Calculated properties

Task: estimate the GGA-PBEsol result for tetragonal Hf₂MoCo₆Al₃ (space group P4/mmm, No. 123).
Answer: volume per atom 13.0 A^3/atom

Task: estimate the GGA-PBEsol result for monoclinic BaHfAsPO₈ (space group Cm, No. 8) (+2.4% biaxial strain in (100), no Poisson relaxation).
Answer: E_strain 8.922 meV atom⁻¹ and mean in-plane stress σ∥ (positive = tensile) 4.059 GPa

Task: estimate the HSE12s result for Ba2Mg2Sb3 (space group C2/m) (+1% uniaxial strain along [001]).
Answer: calculated Eg 0.66 eV

Q: What does SevenNet-l3i5 (machine-learned potential) give for trigonal Si₄CGe₃ (space group P3m1, No. 156)?
A: The bulk modulus K is 72 GPa.

Task: estimate the PET-OMAD-S (machine-learned potential) result for orthorhombic ZrVW (space group Imma, No. 74).
Answer: formation energy -0.08 eV per atom

Q: What does HSE06+D3 give for C2H4N2O2 (space group P21/c) (at 3 GPa)?
A: The lattice constant a is 3.274 Å, the lattice constant b is 5.934 Å, the cell length c is 8.578 Å, the density ρ is 1.859 g/cm^3, the nearest-neighbor distance averaged over all atoms is 1.101 Å and the shortest bond length from H to its first coordination sphere is 1.041 Å.
Experiment gives C2H4N2O2 (P21/c) a = 3.493, b = 6.195, c = 8.952 Å (single crystal, 100 K, single-crystal X-ray diffraction, on the paper's own axes).

Task: estimate the GGA-PBEsol result for rhombohedral Ba₂Pd₆GaAs (space group R-3m, No. 166) (uniaxial strain ∥ [0001]: -1%).
Answer: volume per atom 21.2 A^3/atom

Q: What does SevenNet-l3i5 (machine-learned potential) give for orthorhombic Cu₃SbS₄ (space group Amm2, No. 38) (ordered, space group Ima2)?
A: The θD from the mean sound velocity is 212.0 K.

Q: What does rVV10 give for triclinic C₁₂H₄F₄Cl₂O₂ (space group P-1, No. 2)?
A: The formation energy is -0.48 eV per atom.

Q: What does HSEsol give for CsSrBi (space group P4/nmm) (at 3 GPa)?
A: The electron effective mass m* is 0.18 m0.

Q: What does HSE give for In3GaAl2P6 (space group C222)?
A: The calculated Eg is 2.28 eV.

Task: estimate the r²SCAN+D4 result for tetragonal BNH₂ (space group P4₃2₁2, No. 96).
Answer: hole effective mass (harmonic mean over directions) 4.979 m0

Task: estimate the HSE result for trigonal NaPbLaBr₆ (space group P3, No. 143).
Answer: formation energy -1.74 eV per atom

Task: estimate the TASK result for As2SeSBr2 (space group Pm).
Answer: hole effective mass (harmonic mean over directions) 1.144 m0

Task: estimate the r²SCAN+SOC result for GeSi8C (space group R3m).
Answer: volume per atom 18.4 A^3/atom

Q: What does evGW0@PBEsol give for MgZn5S6 (space group C222) (-3% uniaxial strain along [001], other dimensions held)?
A: The optical absorption threshold at 10 per micron is 5.108 eV, the reflectivity at 589 nm is 15.14 %, the refractive index at a wavelength of 589 nm is 2.274, the k at 589 nm is 0.000, the refractive index at a wavelength of 193 nm is 3.026 and the k at 193 nm is 0.811.